We ran PET-MAD, harmonic, on a structure that the potential relaxed and DFT didn't on CuAgCaCl4 (Pnma) and found that its lowest zone-center optical phonon frequency (MLIP, imaginary shown as negative) is 18 1/cm, its MLIP highest zone-center phonon frequency without the non-analytical correction is 285 1/cm, its lowest phonon frequency at cell-doubling wavevectors from a machine-learning potential (negative if imaginary) is 15 1/cm, its most negative phonon frequency (MLIP, 0 if no imaginary modes) is 0 1/cm, its highest phonon frequency from a machine-learned interatomic potential is 285 1/cm and its ⟨ω_ph⟩ (ML potential) is 134 1/cm.
When Al5InMn3 (P4/nmm) (element: In) is calculated with PET-OMat, harmonic, on a structure that the potential relaxed and DFT didn't, the lowest zone-center optical phonon frequency (MLIP, imaginary shown as negative) is 10 1/cm, the MLIP highest zone-center phonon frequency without the non-analytical correction is 376 1/cm, the lowest phonon frequency at cell-doubling wavevectors from a machine-learning potential (negative if imaginary) is 2 1/cm, the most negative phonon frequency (MLIP, 0 if no imaginary modes) is 0 1/cm, the highest phonon frequency from a machine-learned interatomic potential is 404 1/cm and the ⟨ω_ph⟩ (ML potential) is 224 1/cm.
When Mn3BaSe4 (P3_121) is calculated with PET-OMat, harmonic, on a structure that the potential relaxed and DFT didn't, the lowest zone-center optical phonon frequency (MLIP, imaginary shown as negative) is 25 1/cm, the MLIP highest zone-center phonon frequency without the non-analytical correction is 237 1/cm, the lowest phonon frequency at cell-doubling wavevectors from a machine-learning potential (negative if imaginary) is 15 1/cm, the most negative phonon frequency (MLIP, 0 if no imaginary modes) is 0 1/cm, the highest phonon frequency from a machine-learned interatomic potential is 239 1/cm and the ⟨ω_ph⟩ (ML potential) is 125 1/cm.
We ran a learned potential, harmonic, on a structure that the potential relaxed and DFT didn't on TeO2 (P21/c) and found that its lowest zone-center optical phonon frequency (MLIP, imaginary shown as negative) is 4 1/cm, its MLIP highest zone-center phonon frequency without the non-analytical correction is 740 1/cm, its lowest phonon frequency at cell-doubling wavevectors from a machine-learning potential (negative if imaginary) is 4 1/cm, its most negative phonon frequency (MLIP, 0 if no imaginary modes) is 0 1/cm, its highest phonon frequency from a machine-learned interatomic potential is 771 1/cm and its ⟨ω_ph⟩ (ML potential) is 356 1/cm. In the lab, TeO2 (P43212) shows a highest zone-centre phonon of 786 cm⁻¹ (single crystal, 85 K, Raman scattering).